Simulation summary

| Crystal | Symmetry | Case | observed | Functional | Result |
|---|---|---|---|---|---|
| NiCo2Mn3 | Cmmm | - | - | GGA-PBEsol | atomic volume 11.4 A^3/atom |
| fcc Cu | - | - | volume = 11.81 Å³/atom (diffraction) | r²SCAN | atomic volume 11.5 A^3/atom |
| Ir3AgPt | R3m | - | - | LDA | density of states within about 0.2 eV of the Fermi energy 1.125 states/eV per atom |
| Re2TaTi | Pmmm | +2% (010) biaxial strain | - | GGA-PBEsol | largest Ti–ligand distance in the first coordination shell 2.795 angstrom; lattice strain perpendicular to the (010) planes -1.756 % |
| CoCrO4 | Pnma | +4.5% shear strain between [001] and [100] | - | revTPSS | calculated bandgap 0.00 eV |
| Nd2CuS4 | I4/mmm | - | - | GGA-PBEsol | atomic volume 20.1 A^3/atom |
| FeInO3 | R32 | at 4 GPa | - | r2SCAN+rVV10 | calculated bandgap 1.85 eV |
| NiMnCs2I6 | P-3m1 | uniaxial strain ∥ [1-100]: -1.2% | - | PET-OMat-S (machine-learned potential) | atomic volume 40.8 A^3/atom |